Computed values

According to revPBE+D3, Mg3ZnO4 (Cmmm) (remark: doubtful: it includes the strain energy of another functional's geometry) has a relative energy E$_{rel}$ (reference: C2/m structure) of 0.90 meV atom⁻¹. At the LAK level, sarcopside-type Ni$_3$O$_8$P$_2$ (P2$_1$/c) (ε_[010] = +2%, uniaxial) shows a calculated band gap of 2.86 eV. In experiments on unstrained Ni3O8P2 (P21/c), the band gap is 4.74 eV (powder, diffuse reflectance). According to r²SCAN, MnP-type CrP (Pnma) (+1.5% (001) biaxial strain) has a volume of 12.2 A^3/atom. Measurements on unstrained CrP (Pnma) find a volume of 12.47 Å³/atom (diffraction). According to HSEsol, Mn$_2$NiO$_3$ (P$\bar{3}$m1) has a maximum site-projected spin moment of 4.196 Bohr magnetons. At the r2SCAN+D3(BJ)-ATM level, α-quartz O$_2$Si (+3% (0001) biaxial strain) shows an E$_{strained}$ − E$_{unstrained}$ of 6.311 meV atom⁻¹ and a ⟨σ$_∥$⟩ (tension positive) of 2.550 GPa. According to GGA-PBEsol, AlTiW (P$\bar{6}$m2) has a volume of 15.6 A^3/atom. At the GGA-PBEsol level, ScGaO3 (P63/mmc) shows a calculated band gap of 2.85 eV. According to PBEsol0, LiNbO3-type LiO$_3$Ta has a calculated minimum direct band gap of 6.079 eV. When it is measured, the smallest direct gap is 4.9 eV (298 K). At the GFN1-xTB (tight binding) level, InGa2As3 (Imm2) (+3% uniaxial strain along [001]) shows a volume of 24.6 A^3/atom. According to GGA-PBEsol, rock salt CSi has a near-Fermi-level density of states (DOS, window half-width ≈ 0.2 eV) of 0.140 states/eV per atom and a relative energy E$_{rel}$ (reference: R3m structure) of 656.7 meV atom⁻¹. According to GGA-PBE, H$_6$LaSc (R$\bar{3}$m) has a D$_{calc}$ of 4.456 g/cm³, a mean nearest-neighbour distance of 2.128 Å, a length of lattice vector a of 3.670 Å, a lattice parameter c of 18.21 Å and an average distance from the Sc site to its 8 nearest neighbors of 2.150 Å. According to GGA-PBE, Ba4CaZr5O15 (Cmmm) has a length of lattice vector a of 5.959 Å, a b-axis lattice constant of 29.72 Å, a lattice parameter c of 4.210 Å, a D$_{calc}$ of 5.726 g/cm³ and a mean nearest-neighbour distance of 2.267 Å. According to r²SCAN, rock salt AgBr (Fm$\bar{3}$m) has a D$_{calc}$ of 6.448 g/cm³, a mean nearest-neighbour distance of 2.892 Å, a length of lattice vector a of 5.783 Å and an average distance from the Br site to its 6 nearest neighbors of 2.892 Å. Experiment gives AgBr (Fm-3m) a density of 6.47 g/cm³ (single crystal, 293 K) and a = 5.77 Å (fcc). According to GGA-PBEsol, semi-Heusler CuMnSb (using the MnPtSb cell parameters) has a near-Fermi-level density of states (DOS, window half-width ≈ 0.2 eV) of 0.473 states/eV per atom, an average band velocity magnitude at E$_F$ of 5.677 10⁵ m/s, an electron spin polarization in an energy window around E$_F$ of -24.23 %, a Voigt–Reuss–Hill shear modulus of 28.60 GPa, a Hill-averaged Young's modulus of 74.00 GPa and an elastic constant C$_{11}$ of 85.19 GPa. According to MACE-MPA-0 (machine-learned potential), GeSi$_5$Sn$_2$ (Cm) (+2% uniaxial deformation along [100], cell otherwise fixed) has an E$_{strained}$ − E$_{unstrained}$ of 3.307 meV atom⁻¹ and a uniaxial stress (tension positive) of 2.167 GPa. According to rSCAN, O$_{13}$Pb$_4$Sb$_2$Zr$_2$ (Imm2) has a conduction-band effective mass of 0.37 m_0. At the GGA-PBEsol level, an isolated sheet of GeSSe (using the HfSSe cell parameters) (remark: doubtful) shows an ionisation energy of 6.53 eV. According to r²SCAN, AlLaO$_3$ (I4/mcm) has a volume of 10.9 A^3/atom. In the lab, AlLaO3 (Pm-3m) shows a volume of 11.08 Å³/atom (diffraction). According to SevenNet-l3i5 (machine-learned potential), AgCo2Ni (I4/mmm) has a bulk elastic modulus of 181 GPa. According to TPSS, Hf$_3$N$_4$Ti (Pm$\bar{3}$m) has a near-Fermi-level density of states (DOS, window half-width ≈ 0.2 eV) of 0.378 states/eV per atom. At the PW91 level, Cl$_2$MnS$_4$Sc$_2$ (I4/mmm) (shear strain of +2.25% between the [110] and [001] directions) shows a near-Fermi-level density of states (DOS, window half-width ≈ 0.2 eV) of 0.570 states/eV per atom and a maximum site-projected spin moment of 3.283 Bohr magnetons. According to GGA-PBE, MnReS$_4$ (P2/m) has a calculated band gap of 0.00 eV. According to GGA-PBE, wurtzite GeSi (P6$_3$mc) (remark: doubtful: it includes the strain energy of another functional's geometry) has a relative energy E$_{rel}$ (reference: P3m1 structure) of 12.27 meV atom⁻¹. According to PET-OMAD-S (machine-learned potential), C$_3$Ge$_2$Si$_5$ (R3m) has an E$_f$ of 0.11 eV per atom. At the GLLB-SC level, AlO$_4$P (I$\bar{4}$) (+2.4% uniaxial deformation along [110], cell otherwise fixed) shows a m$_h$* (harmonic average over directions) of 3.435 m_0. According to LDA, Bi$_4$CZr$_4$ (I4/mmm) has a volume of 30.8 A^3/atom. According to HSE, AlB$_3$N$_4$ (Amm2) (at a pressure of 2 GPa) has a calculated band gap of 3.78 eV. At the r²SCAN level, Ta2NbSi6 (C222) (+1.5% biaxial strain in the (001) plane) shows a first-shell Ta bond distance (max.) of 2.880 Å and a strain along the (001) plane normal of -0.481 %. At the GGA-PBE level, AuPdSn$_8$ (C222) shows a length of lattice vector a of 6.634 Å, a b-axis lattice constant of 11.79 Å, a lattice parameter c of 6.551 Å, a D$_{calc}$ of 8.117 g/cm³, a mean nearest-neighbour distance of 2.843 Å and a shortest bond length from Au to its first coordination sphere of 2.913 Å. At the CHGNet 0.3.0 (machine-learned potential) level, O$_2$RuS$_2$Sr$_2$ (I4/mmm) (-0.75% (110) biaxial strain) shows a volume of 17.9 A^3/atom. At the PET-OMat-S (machine-learned potential) level, tetragonal MoSi$_2$ shows a volume of 13.6 A^3/atom. As measured, it has a volume of 13.42 Å³/atom (diffraction). At the PET-OMat-S (machine-learned potential) level, AlAsGaP (Cm) (ε_[100] = -1.5%, uniaxial) shows an E$_{strained}$ − E$_{unstrained}$ of 1.761 meV atom⁻¹ and a uniaxial stress (tension positive) of -1.690 GPa.